DFT results

cubic C (space group Fd-3m, cubic), pressurized to 12 GPa by GW (G0W0@PBE) → calculated minimum direct band gap 7.461 eV [experiment: C (diamond, Fd-3m) at ambient pressure: smallest direct gap = 7.12 eV (natural diamond, onset of direct absorption, optical absorption)]
half-Heusler NiScSb, (111)-plane biaxial strain: +0.5% by HSE06 hybrid DFT → calculated minimum direct band gap 1.622 eV
cubic CaCl2 (space group Fm-3m, cubic) by HSE06@PBE → calculated minimum direct band gap 6.435 eV [experiment: CaCl2 (Pnnm): band gap = 10.5 eV (single crystal, XPS and quantum yield)]
zinc-blende ZnSe, (110)-plane biaxial strain: +3% by GW (G0W0@PBE) → calculated minimum direct band gap 1.960 eV [experiment: unstrained ZnSe (F-43m): band gap = 2.58 eV (298 K)]
geikielite (TiMgO3) by DFT (PBEsol) → calculated minimum direct band gap 3.609 eV [experiment: band gap = 3.7 eV (298 K)]
cubic AlAs, +3% [110] uniaxial strain by HSE06@PBE → calculated minimum direct band gap 2.532 eV [experiment: unstrained AlAs (zincblende, F-43m): smallest direct gap = 3.14 eV (300 K, transmission)]
anatase TiO2 (space group I41/amd) by DFT (PBEsol) → calculated minimum direct band gap 2.414 eV [experiment: smallest direct gap = 3.98 eV (anatase, experiment quoted from earlier work)]
rutile SnO2 (space group P42/mnm), at 3 GPa by HSE06 hybrid DFT → calculated minimum direct band gap 2.809 eV [experiment: SnO2 (P42/mnm): band gap = 3.6 eV (n-type)]
zinc-blende InP (space group F-43m, cubic), (001)-plane biaxial strain: -1.5% by HSE06@PBE → calculated minimum direct band gap 1.358 eV [experiment: unstrained InP (zincblende, F-43m): band gap = 1.29 eV (300 K)]
Li2ZrN2 (space group P-3m1), +2% uniaxial strain along [11-20], other dimensions held by GW (G0W0@PBEsol) → calculated minimum direct band gap 3.393 eV
cubic WMgPb2O6, constrained to the Ba2MgWO6 lattice by WC → calculated minimum direct band gap 2.536 eV
cubic ZnO (space group F-43m, cubic), (001) biaxial strain, ε∥ = +2%, ε⊥ = 0 by GW (G0W0@PBE) → calculated minimum direct band gap 1.650 eV [experiment: unstrained ZnO (zinc blende, F-43m): band gap = 3.27 eV]